According to MACE-MPA-0 (machine-learned potential), the indium gallium aluminum arsenide InGaAl3As5 (space group R3m) has a V/N of 24.6 Å³/atom.
At the GGA-PBEsol level, the tantalum tungsten nitride TaWN2 (space group P3m1) shows a V/N of 12.3 Å³/atom.
At the GFN1-xTB (tight binding) level, the indium gallium arsenide InGa3As4 (space group Cm) shows a V/N of 24.4 Å³/atom.
According to MACE-MPA-0 (machine-learned potential), inverse perovskite Rb3AuO has a V/N of 34.1 Å³/atom. Experimentally, Rb3AuO (Pm-3m) has a volume of 33.29 Å³/atom (diffraction).
According to GGA-PBEsol, the nickel vanadium telluride NiVTe4 (space group P21/m) has a V/N of 23.7 Å³/atom.
At the MACE-MPA-0 (machine-learned potential) level, Ti2CO (space group R-3m) shows a V/N of 10.1 Å³/atom.
At the GGA-PBEsol level, cubic CdS (space group F-43m) shows a V/N of 24.6 Å³/atom. Measurements on it find a volume of 24.81 Å³/atom (diffraction).
According to r2SCAN meta-GGA, Al2NP (space group P3m1) has a V/N of 15.0 Å³/atom.
According to GGA-PBEsol, the aluminum indium oxide AlInO3 (space group P63/mmc) has a V/N of 10.9 Å³/atom.
According to PET-OMAD-S (machine-learned potential), BaPb3 intermetallic (space group R-3m) has a V/N of 32.7 Å³/atom.
According to PET-OMat-S (machine-learned potential), TiMoW2Fe8 (space group P3m1) has a V/N of 12.2 Å³/atom.
According to MACE-MPA-0 (machine-learned potential), cubic BSb has a V/N of 18.6 Å³/atom.
According to MACE-MPA-0 (machine-learned potential), cubic perovskite PbZrO3 has a V/N of 14.9 Å³/atom. When PbZrO3 (Pbam) is measured, the volume is 14.27 Å³/atom (100 K, diffraction).
According to PET-OMat-S (machine-learned potential), Ti2Nb2MnFe7 intermetallic (space group P3m1) has a V/N of 12.8 Å³/atom.
At the rigid-ion Morse (force field) level, SnGeSi2O8 (space group C2) shows a V/N of 19.5 Å³/atom.
At the DFT-LDA level, the indium aluminum antimonide InAl2Sb3 (space group P3m1) shows a V/N of 29.9 Å³/atom.